Benchmark for LuCoGa5 (P4/mmm)

Lattice constant a
- calculated, PBEsol: 4.121 Å
- calculated, r2SCAN: 4.146 Å
- calculated, PBE: 4.197 Å
- expt.: 4.146 Å (HoCoGa5 type)
- expt.: 4.184 Å (HoCoGa5-type tetragonal, single crystal)

Lattice constant c
- calculated, PBEsol: 6.65 Å
- calculated, r2SCAN: 6.668 Å
- calculated, PBE: 6.752 Å
- expt.: 6.718 Å (HoCoGa5-type tetragonal, single crystal)
- expt.: 6.708 Å (HoCoGa5 type)

Band gap
- calculated, BLYP: 0.00 eV
- calculated, optB88-vdW: 0.00 eV
- calculated, LDA (VWN): 0.00 eV
- calculated, PBEsol+DMFT: 0.00 eV
- calculated, LAK: 0.00 eV
- calculated, r2SCAN: 0.00 eV
- calculated, LDA: 0.00 eV
- calculated, PBE: 0.00 eV
- calculated, PBEsol+SOC: 0.00 eV
- calculated, PBEsol: 0.00 eV
- calculated, HSE06: 0.00 eV
- calculated, WC: 0.00 eV
- calculated, OFR2: 0.00 eV
- calculated, rSCAN: 0.00 eV
- expt.: 0 eV (a metal, no gap)

Debye temperature
- calculated, r2SCAN: 350 K
- expt.: 344 K (calorimetric, T^3 term of heat capacity from earlier work)